Calculated properties

InGa3Se3S (P3m1), +2% biaxial strain in the (0001) plane by LDA (remark: doubtful: the gap is so narrow that the bands may be inverted) → hole mass (harmonic mean over directions) 0.210 m_e
ordered Ga0.5Al0.5N (No. 156), -1.5% isotropic strain within the (0001) plane by PET-OMat-S (machine-learned potential) → energy relative to the unstrained cell 6.956 meV/atom, mean in-plane stress, positive in tension -6.827 GPa
Y2Ge2O7 (C2/m), on the lattice of Y2Si2O7 by PBEsol → bulk modulus 140 GPa
ReMoSe4, ultrathin sheet by PW91 (remark: doubtful: it includes the strain energy of another functional's geometry) → energy of formation -0.41 eV/atom
beta′-molybdic anhydride (No. 14), under biaxial strain of +1% in the (001) plane, other dimensions fixed by PBEsol → energy relative to the unstrained cell 0.758 meV/atom, mean in-plane stress, positive in tension 0.905 GPa
α-PbF2 (Pnma), +1.2% biaxial strain in the (001) plane by PBEsol → longest distance from F to its first shell of neighbours 2.621 Å, strain normal to the (001) plane -1.001 %
Mn3ScSr2O7 (No. 47) by PBE+U → largest spin moment on one atom 4.230 μB
antifluorite sodium monosulfide (No. 225), +0.5% isotropic strain within the (001) plane by PBE0@PBE → theoretical band gap 4.05 eV
InB2N3 (No. 155) by r²SCAN+D3(BJ) → density of states within about 0.4 eV of the Fermi level 0.260 states/eV per atom
ordered Cd0.25Zn0.75Te (No. 156), +1.2% isotropic strain within the (0001) plane by PBEsol → volume 30.0 Å³/atom
TaZr3Hf2N6 (No. 156), -4.5% isotropic strain within the (0001) plane by WC → density of states within about 0.4 eV of the Fermi level 0.323 states/eV per atom
ruthenium tetraoxide (No. 15) by r²SCAN+D3(BJ) → lattice constant a 9.142 Å, lattice constant b 4.307 Å, lattice constant c 8.270 Å, density 3.768 g/cm³, mean distance to the nearest neighbour 1.688 Å, β of the conventional cell 116.7 °; vs experiment: density = 3.29 g/cm³ (monoclinic, 298 K)
ordered Ta0.2Nb0.8P (No. 12) by MACE-MPA-0 (machine-learned potential) → lowest optical phonon at the zone centre (negative if imaginary) -123.5 cm⁻¹
In3GaTe2Se2 (F222), +1.5% biaxial strain in the (100) plane by PBE → volume 30.8 Å³/atom
Cd4Zn2SeTe5 (No. 25) by PBEsol (remark: doubtful) → mean electronic relative permittivity 9.913, long-wavelength refractive index (mean over directions) 3.148
VMoSe4 (P21/m) by PBE → density of states within about 0.4 eV of the Fermi level 0.434 states/eV per atom, spin polarisation near the Fermi level 9.53 %, largest spin moment on one atom 0.899 μB
NbMnPb2O6 (No. 11) by PBE+U → volume 13.5 Å³/atom
PtAg3 (Pm-3m) by PBE (remark: without LO-TO splitting) → top optical phonon 172 cm-1
Ti2Si3C5 (R3m), -2.4% biaxial strain in the (0001) plane by PBEsol → volume 10.9 Å³/atom
Ni3Fe3Se8 (No. 12), -3% isotropic strain within the (001) plane by LDA → volume 14.6 Å³/atom
1T-tantalum disulphide, +1% [1-100] uniaxial strain by PBE+D3(BJ) → mean transverse strain -0.165 %
Mg3PAs (No. 67), -2.4% [001] uniaxial strain by PET-OMAD-S+D3(BJ) (machine-learned potential) → volume 21.2 Å³/atom
tetradymite-type Sb2SeTe2 (R-3m), -1.6% biaxial strain in the (0001) plane by PBE+D3(BJ) → volume 29.2 Å³/atom; vs experiment: unstrained Sb2SeTe2 (R-3m): volume = 30.32 Å³/atom (302 K, diffraction)
Ni4Gd2Si5 (No. 63) by PBE+U → volume 15.5 Å³/atom
Au3EuGe (No. 129) by PBE+U → volume 22.6 Å³/atom
palladium (No. 227) by LDA → density of states within about 0.2 eV of the Fermi level 1.438 states/eV per atom
B5N4P (No. 160), -3% isotropic strain within the (0001) plane by PBE → volume 6.7 Å³/atom
24R-carborundum, +0.75% [11-20] uniaxial strain by PBE → hole mass (harmonic mean over directions) 0.630 m_e, energy relative to the unstrained cell 0.776 meV/atom, uniaxial stress, positive in tension 3.359 GPa; vs experiment: unstrained SiC (α, hexagonal, P63mc): hole mass = 1 m_e
NaRbSe (No. 63) by WC → lowest optical phonon at the zone centre (negative if imaginary) 22.06 cm⁻¹
Al2CS (No. 166) by PET-MAD-S 1.6 (machine-learned potential) → bulk modulus 142 GPa
WMo2ReSe8 (P-6m2) by LDA → net moment 0.00 μB/atom
Mo3LiS6 (No. 164), pressurized to 1.5 GPa by PBEsol → density of states within about 0.2 eV of the Fermi level 0.543 states/eV per atom